Calculations on rhombohedral LiFeHf2O6 [R3, no. 146] with MACE-MPA-0 (machine-learned potential) yield an elastic tensor component C44 of 44.75 GPa, a highest Γ-point phonon frequency of the simulation cell of 662.7 cm⁻¹, a Poisson's ratio (Voigt–Reuss–Hill average) of 0.309, a polycrystalline longitudinal elastic wave velocity v_l of 5.190 km s⁻¹, a transverse acoustic velocity v_T in polycrystalline form of 2.730 km s⁻¹ and an elastic Debye temperature θ_D of 400.8 K.
With PET-OMat-S (machine-learned potential), we obtain for MgNiSi [P4/nmm] an elastic tensor component C44 of 35.66 GPa, a Poisson's ratio (Voigt–Reuss–Hill average) of 0.316, a polycrystalline longitudinal elastic wave velocity v_l of 5.848 km s⁻¹, a transverse acoustic velocity v_T in polycrystalline form of 3.030 km s⁻¹ and an elastic Debye temperature θ_D of 407.4 K.
With DFT (PBEsol), we obtain for In4P2AsSb [P3m1] an elastic tensor component C44 of 21.05 GPa, a Poisson's ratio (Voigt–Reuss–Hill average) of 0.307, a theoretical Vickers hardness (H_v, empirical model) of 3.730 GPa, a polycrystalline longitudinal elastic wave velocity v_l of 4.098 km s⁻¹, a transverse acoustic velocity v_T in polycrystalline form of 2.164 km s⁻¹ and an elastic Debye temperature θ_D of 236.5 K.
With PET-MAD-S 1.6 (machine-learned potential), we obtain for hexagonal Sc3Ga4Ge2 [P-62m, no. 189] an elastic tensor component C44 of 28.37 GPa, a Poisson's ratio (Voigt–Reuss–Hill average) of 0.319, a polycrystalline longitudinal elastic wave velocity v_l of 4.634 km s⁻¹, a transverse acoustic velocity v_T in polycrystalline form of 2.390 km s⁻¹ and an elastic Debye temperature θ_D of 304.3 K.
Calculations on ScAgZnAl [F-43m] with DFT (PBEsol) yield an elastic tensor component C44 of 62.28 GPa, a Poisson's ratio (Voigt–Reuss–Hill average) of 0.334, a polycrystalline longitudinal elastic wave velocity v_l of 4.957 km s⁻¹, a transverse acoustic velocity v_T in polycrystalline form of 2.477 km s⁻¹ and an elastic Debye temperature θ_D of 324.5 K.
Calculations on rhombohedral Sn6SiGe7 [R3m, no. 160] with GFN1-xTB (tight binding) yield an elastic tensor component C44 of 17.45 GPa, a Poisson's ratio (Voigt–Reuss–Hill average) of 0.361 and a theoretical Vickers hardness (H_v, empirical model) of 2.635 GPa.
With SevenNet-0+D3(BJ) (machine-learned potential), we obtain for tetragonal Cs2AsF5 [I4mm, no. 107] an elastic tensor component C44 of 5.19 GPa, a Poisson's ratio (Voigt–Reuss–Hill average) of 0.326, a polycrystalline longitudinal elastic wave velocity v_l of 2.411 km s⁻¹, a transverse acoustic velocity v_T in polycrystalline form of 1.224 km s⁻¹ and an elastic Debye temperature θ_D of 142.5 K.
With PET-MAD-S 1.6 (machine-learned potential), we obtain for trigonal KRhSe2 [P-3m1, no. 164] an elastic tensor component C44 of 27.68 GPa, a Poisson's ratio (Voigt–Reuss–Hill average) of 0.276, a polycrystalline longitudinal elastic wave velocity v_l of 4.317 km s⁻¹, a transverse acoustic velocity v_T in polycrystalline form of 2.402 km s⁻¹ and an elastic Debye temperature θ_D of 279.8 K.
Calculations on rhombohedral InGaAl3Sb5 [R3m, no. 160] with DFT (PBEsol) yield an elastic tensor component C44 of 23.88 GPa, a Poisson's ratio (Voigt–Reuss–Hill average) of 0.274, a theoretical Vickers hardness (H_v, empirical model) of 4.088 GPa, a polycrystalline longitudinal elastic wave velocity v_l of 4.243 km s⁻¹, a transverse acoustic velocity v_T in polycrystalline form of 2.369 km s⁻¹ and an elastic Debye temperature θ_D of 252.4 K.
Calculations on wurtzite HgSe with Stillinger-Weber (force field) yield an elastic tensor component C44 of 17.02 GPa, a Poisson's ratio (Voigt–Reuss–Hill average) of 0.337, a polycrystalline longitudinal elastic wave velocity v_l of 3.050 km s⁻¹, a transverse acoustic velocity v_T in polycrystalline form of 1.511 km s⁻¹ and an elastic Debye temperature θ_D of 166.0 K. In the lab, HgSe (F-43m) shows a Poisson's ratio of 0.361 (isotropic average of measured elastic constants) and a Debye temperature of 151 K.
With MACE-MPA-0 (machine-learned potential), we obtain for hexagonal Y3Rh2Au3 [P-62m, no. 189] an elastic tensor component C44 of 38.40 GPa, a Poisson's ratio (Voigt–Reuss–Hill average) of 0.335, a polycrystalline longitudinal elastic wave velocity v_l of 3.710 km s⁻¹, a transverse acoustic velocity v_T in polycrystalline form of 1.848 km s⁻¹ and an elastic Debye temperature θ_D of 223.2 K.
With MACE-MPA-0 (machine-learned potential), we obtain for TiNi5Cu2 [I4/mmm] an elastic tensor component C44 of 108.6 GPa, a Poisson's ratio (Voigt–Reuss–Hill average) of 0.301, a polycrystalline longitudinal elastic wave velocity v_l of 5.637 km s⁻¹, a transverse acoustic velocity v_T in polycrystalline form of 3.009 km s⁻¹ and an elastic Debye temperature θ_D of 440.9 K.
With SevenNet-l3i5+D3(BJ) (machine-learned potential), we obtain for tetragonal Be2SnGeP4 [I-4, no. 82] an elastic tensor component C44 of 51.88 GPa, a Poisson's ratio (Voigt–Reuss–Hill average) of 0.298, a polycrystalline longitudinal elastic wave velocity v_l of 5.858 km s⁻¹, a transverse acoustic velocity v_T in polycrystalline form of 3.143 km s⁻¹ and an elastic Debye temperature θ_D of 396.9 K.
Calculations on cubic Fe2Rh6B [Fm-3m, no. 225] with DFT (PBEsol) yield an elastic tensor component C44 of 116.4 GPa, a largest atomic spin magnetic moment of 3.301 μ_B, a Poisson's ratio (Voigt–Reuss–Hill average) of 0.307, a polycrystalline longitudinal elastic wave velocity v_l of 6.081 km s⁻¹, a transverse acoustic velocity v_T in polycrystalline form of 3.209 km s⁻¹ and an elastic Debye temperature θ_D of 456.2 K.
Calculations on hexagonal CaPd12 [P6/mmm, no. 191] with GFN1-xTB (tight binding) yield an elastic tensor component C44 of 16.85 GPa and a Poisson's ratio (Voigt–Reuss–Hill average) of 0.420.
With PET-OMat-S (machine-learned potential), we obtain for tetragonal LaCoPdP2 [P4/nmm, no. 129] an elastic tensor component C44 of 83.21 GPa, a Poisson's ratio (Voigt–Reuss–Hill average) of 0.288, a polycrystalline longitudinal elastic wave velocity v_l of 5.472 km s⁻¹, a transverse acoustic velocity v_T in polycrystalline form of 2.988 km s⁻¹ and an elastic Debye temperature θ_D of 391.0 K.